We ran DFT (r2SCAN) on Ni2Be5 (P6/mmm) and found that its magnetic moment per atom is 0.0 μ_B/atom. When Si41C39 (P-4) (temperature: 900, bands: hse06, carriers: holes, doping: 19) is calculated with AMSET without the carriers' screening of phonons (r2SCAN's bands fitted to HSE06's, with spin-orbit coupling), the thermoelectric power from AMSET for 10¹⁹ holes/cm³ at 900 K is 537 uV/K, the maximum p-type power factor at 900 K from AMSET is 4.4 μW/(cm K²), the maximum p-type power factor along the best axis at 900 K from AMSET is 5.6 μW/(cm K²), the best-to-worst-axis S²σ ratio at 900 K from AMSET, at the hole concentration that maximises the best-axis S²σ is 1.4 and the p-type zT_max at 900 K for an assumed κ_lat is 0.38. When BeGeN2 (P-4m2) (temperature: 300) is calculated with DFT (r2SCAN), the LTC in the direction of easiest heat flow at 300 K from the phonon Boltzmann equation at the r2SCAN level is 140.61 W m-1 K-1, the mean κ_lat at 300 K with no phonon–isotope scattering (r2SCAN phonon BTE) is 160.64 W m-1 K-1, the four-phonon (4ph) share of scattering among the phonons responsible for heat transport at 300 K from the Peierls–Boltzmann equation in r2SCAN is 2.0 %, the Λ_50 at 300 K (phonon BTE, r2SCAN) is 140.9 nm, the BTE-calculated LTC along the a axis at 300 K using r2SCAN is 140.61 W m-1 K-1 and the r2SCAN lattice thermal conductivity κ_L in the b direction at 300 K from the phonon Boltzmann equation is 140.61 W m-1 K-1. We ran r2SCAN+rVV10 on Ag2ZnSnS4 (AZTS) (Pmn21) and found that its LTC in the direction of easiest heat flow at 300 K from the phonon Boltzmann equation at the r2SCAN level is 1.87 W m-1 K-1. When the (100) surface of Ni2Ge3O8 (C2/m) is calculated with r2SCAN+U, the surface energy per unit area is 0.7 J m⁻². When BaSeO3 (barium selenite) (Cc) is calculated with DFT (r2SCAN), the d_h is 27.5 pC/N, the highest piezoelectric charge constant in shear is 147.7 pC/N and the largest squared coupling factor of the thickness-shear mode is 28.7 %. We ran Boltzmann equation in r2SCAN+U, with Tl's mass set to 39 on CsTlNi2Cr3O12 (P213) (temperature: 300, mass of: Tl, mass: 39.0) and found that its average phonon linewidth-to-frequency ratio at 300 K from the r2SCAN+U Boltzmann transport equation with the mass of one element modified is 8.35 %. When LuHf7NiRh4Ir3Bi8(10-14) (R3m) (no spin) is calculated with r2SCAN+rVV10 (remark: may be polar), the surface energy per unit area is 1.7 J m⁻². Measurements on Rh2MnGe (Fm-3m) find a net moment of 1.16 μB/atom. We ran DFT (r2SCAN) on Heusler Rh2MnGe (Fm-3m) and found that its magnetic moment per atom is 1.3 μ_B/atom. When TiFe2BeSi2(001) (C2/m) is calculated with DFT (r2SCAN), the surface energy per unit area is 1.2 J m⁻². We ran r2SCAN+rVV10 on Ge3Te2Se(10-12) (P-3m1) and found that its surface energy per unit area is 0.3 J m⁻². We ran DFT (r2SCAN) on Cu3GeO4 (R3m) and found that its cell volume per atom is 12 Å³/atom.